Computed values

monoclinic MnFe3Ge2 (No. 11) by r²SCAN => ρ 7.97 g/cc, cohesive energy per atom 4.18 eV per atom, DOS at EF 0.495 per eV per atom
rhombohedral Cs6MgTl6Ge6 (No. 148) by r²SCAN => formation enthalpy -0.2 eV per atom
tetragonal NdRhGe3 (No. 107) by r²SCAN => formation enthalpy -0.7 eV per atom
TiAl5 (P2/m) by r²SCAN => volume 16 Å3/atom
trigonal YSi3O (No. 164) by r²SCAN => ρ 3.42 g/cc, energy relative to the most stable decomposition products 21 meV atom⁻¹, cohesive energy per atom 5.59 eV per atom
Ag2NiGa2Te5 (C2) by r²SCANh => calculated minimum direct band gap 1.05 eV, ρ 5.91 g/cc, energy relative to the most stable decomposition products 36 meV atom⁻¹
KBa4Be2Ti2B6O18ICl2 (P42nm) by r²SCAN => compression modulus 54 GPa
orthorhombic-I zirconium dioxide (No. 61) by HSE06 => calculated minimum direct band gap 5.52 eV, calculated band gap with SOC 5.38 eV; vs expt.: ZrO2 (monoclinic, P21/c): smallest direct gap = 5.3 eV (electron energy loss spectroscopy); ZrO2 (phase not stated): band gap = 5.8 eV (gate oxide)
rhombohedral bismuth zinc titanate (Bi2ZnTiO6) (No. 146) by HSE06 => calculated electronic band gap 4.2 eV
rhombohedral PbHg3Ti4O12 (No. 148) by r²SCAN+rVV10 with the gap of HSE06, with independent particles => extinction coefficient κ of the film at a wavelength of 633 nm 0.00, 633 nm refractive index (RI) of the film 2.67
CuAu-ordered In0.5Al0.5As (No. 115), (112) slab by r²SCAN+rVV10 => E_vac − E_VBM 5.4 eV
triclinic NaPb2LaSnSe5 (No. 1), (112) slab by r²SCAN => surface energy 0.3 J m-2